crystal  space group  system  theory  remark  result  observed
Al₄Ru₆SiGe  C2/m  -  TPSS  -  reflectance (589 nm) 30.85 %; refractive index at a wavelength of 589 nm 2.774; extinction coefficient at 589 nm 1.343; refractive index at a wavelength of 193 nm 2.865; extinction coefficient at 193 nm 1.626  -
T′-lanthanum cuprate  -  -  optB88-vdW  -  density of states N(E) averaged over approximately EF ± 0.2 eV 0.144 states/eV per atom  -
Cu6Pb  R-3m  -  HSE06  doubtful: it includes the strain energy of another functional's geometry  enthalpy of formation 0.1 eV per atom  -
β-USi2  P6/mmm  +2% biaxial strain in the (10-10) plane  r2SCAN  -  net magnetization 0.8 μ_B/atom  -
IrY₆O₁₂  R3̄  +4.5% uniaxial strain along [0001]  HSE06  -  net magnetization 0.2 μ_B/atom  -
Mn7Pd9  I4/mmm  at 12 GPa  r2SCAN  not the ground state  cell parameter a 8.165 Å; c-axis lattice parameter 6.738 Å; ρ_calc 9.923 g/cm³; mean nearest-neighbor separation 2.597 Å; d_min(Pd–first shell) 2.569 Å; longest Pd–neighbour distance in the first coordination sphere 3.153 Å  -
CS2  P42/mnm  +1.5% biaxial strain in the (001) plane  LDA  without LO-TO splitting  highest optical phonon frequency at Γ 1533 cm⁻¹  unstrained CS2 (Cmce): highest zone-centre phonon = 1530 cm⁻¹ (ATR infrared)
selenium  C2/c  +1% biaxial strain in the (001) plane, other dimensions held  rev-vdW-DF2  -  effective mass of electrons 0.66 m_e  -
SnBa₆O₈  Fm3̄m  +3% biaxial strain in the (001) plane  r2SCAN  doubtful: two programs disagree under PBEsol  E_strain 14.74 meV atom⁻¹  -
C₂H₄N₂S₂  P2₁/c  at 4 GPa  r2SCAN+D3(BJ)  -  cell volume per atom 10 Å³ per atom  -
FeRuSr₂O₆  C2/m  +1% uniaxial strain along [100]  PET-OMat-S (machine-learned potential)  -  E_strain 0.780 meV atom⁻¹; uniaxial stress (tension positive) 1.984 GPa  -
Ba2ScN4  I4/mmm  -  r2SCAN  -  cell volume per atom 18 Å³ per atom  -
N₂Te₃O₂  C2/c  -  r2SCAN+D3(BJ)  -  cell volume per atom 18 Å³ per atom  -
lead(II) sulfide  Cmcm  at 8 GPa  r2SCAN+rVV10  -  median of the energy distribution of optical transitions 3.456 eV  -
BaSnZr2O6  Amm2  -  MACE-MPA-0 (machine-learned potential)  -  cell volume per atom 15 Å³ per atom  -
lithium pertechnetate  Cmcm  on the lattice of LiMnO4  HSE06  -  computed Eg^dir 4.521 eV; median of the energy distribution of optical transitions 8.506 eV  -